| Crystal | Space group | Case | Method | Remark | Result | measured |
|---|---|---|---|---|---|---|
| orthorhombic Bi₂SnS₅ | Pmn2₁ | - | r²SCAN+rVV10 | - | magnetization M 0.0 μ_B/atom | - |
| triclinic CrAgGe₂ | P1 | - | r2SCAN meta-GGA | - | average volume per atom 19 Å³ per atom | - |
| orthorhombic CePtAl | Imm2 | - | r2SCAN meta-GGA | - | average volume per atom 21 Å³ per atom | CePtAl (Pnma): volume 20.89 Å³/atom (diffraction) |
| triclinic Cu₅C₂S | P1̄ | - | r2SCAN meta-GGA | - | average volume per atom 13 Å³ per atom | - |
| AgSiTe2 | P43212 | - | r²SCAN+rVV10 | - | mass per unit volume 5.50 g/cm^3; signed distance to the hull of all other phases (positive above) -11 meV/atom; cohesion energy 3.35 eV per atom | - |
| orthorhombic CaBi₂ZrS₆ | Fdd2 | - | r2SCAN meta-GGA | - | mass per unit volume 4.56 g/cm^3; signed distance to the hull of all other phases (positive above) 32 meV/atom; cohesion energy 4.22 eV per atom | - |
| Cu9Nb10F60 | I4/m | - | r²SCAN+U | - | average volume per atom 24 Å³ per atom | - |
| Ba4CuInBi4 | P21/c | - | r2SCAN meta-GGA | - | mass per unit volume 6.70 g/cm^3; signed distance to the hull of all other phases (positive above) 29 meV/atom; cohesion energy 3.25 eV per atom | - |
| tetragonal manganous oxide (MnO) | I4̄m2 | transition: Néel | r²SCAN fit to orders | - | mean-field Néel temperature T_N from energy mapping 663 K; Curie-Weiss temperature from energy mapping -1828 K; magnon bandwidth W from a fit to the energies of magnetic configurations 124 meV; spin-wave velocity (total-energy mapping) 42.2 km s⁻¹ | MnO (fcc, Fm-3m): Curie-Weiss temperature -610 K |
| rhombohedral cadmium monoantimonide (CdSb) | R3̄m | start: HSE06 | G0W0 from HSE06 with spin-orbit coupling | - | class margin from G₀W₀ quasiparticle energies 0.61 eV; signed inversion gap at the G0W0 level (negative when bands are inverted) -1.33 eV; persistent inversion energy in the single-shot GW approximation -0.61 eV | - |
| monoclinic Y₂NiFeO₆ | P2₁/c | - | r²SCAN+U | - | magnetization M 0.6 μ_B/atom | - |
| orthorhombic hafnium(IV) oxide (HfO₂) | Pca2₁ | - | HSE06 hybrid DFT | - | bulk modulus calculated with the HSE06 hybrid functional 222 GPa; G_HSE06 120 GPa; modulus of elasticity (HSE06) 305 GPa | HfO2 (P21/c): shear modulus 109.2 GPa (powder, sonic resonance at room temperature); HfO2 (PbCl2 type, Pnma): bulk modulus 340 GPa; HfO2 (monoclinic, P21/c): Young's modulus 246 GPa (ceramic, 298 K) |
| monoclinic Si₃PCl | P2₁/m | - | r²SCAN+rVV10 | - | mass per unit volume 2.18 g/cm^3; signed distance to the hull of all other phases (positive above) 81 meV/atom; cohesion energy 4.22 eV per atom | - |
| Cu3HfO5 | P-1 | - | r2SCAN meta-GGA | - | enthalpy of formation -1.7 eV per atom | - |
| monoclinic Cu₂CdSiSeS₃ | Cm | - | r2SCAN meta-GGA | - | enthalpy of formation -0.6 eV per atom | - |
| Zr2Fe2In | Cmmm | (001) surface | r2SCAN meta-GGA | - | specific surface energy 1.8 J/m^2 | - |
| monoclinic Ir₂AsO₅ | C2/m | - | r²SCAN+rVV10 | the magnetic order is undecided | magnetization M 0.0 μ_B/atom | - |
| Ni2PtF6 | P42/mnm | - | HSE06 hybrid DFT | - | mean AM spin splitting at the HSE06 level 0.053 eV | - |
| Ca3LaAlAs4 | P-43n | - | r2SCAN meta-GGA | - | mass per unit volume 4.11 g/cm^3; signed distance to the hull of all other phases (positive above) 43 meV/atom; cohesion energy 4.16 eV per atom | - |
| orthorhombic Hf₃TiN₅ | Cmc2₁ | - | r2SCAN meta-GGA | - | enthalpy of formation -1.9 eV per atom | - |
| tetragonal vanadium(IV) oxide (VO₂) | P4/nmm | - | r²SCAN+U | - | modulus of rigidity (G) 46 GPa; Young's modulus of elasticity 115 GPa | - |
| hexagonal Sr₂SnWO₆ | P6̄2c | - | r2SCAN meta-GGA | - | mass per unit volume 7.24 g/cm^3; signed distance to the hull of all other phases (positive above) 191 meV/atom; cohesion energy 5.67 eV per atom | - |
| CuPtO2 | Cmme | - | r²SCAN+U | - | theoretical direct band gap 1.10 eV | - |
| monoclinic Ru₃P₄ | C2/c | - | r²SCAN+rVV10 | - | magnetization M 0.0 μ_B/atom | - |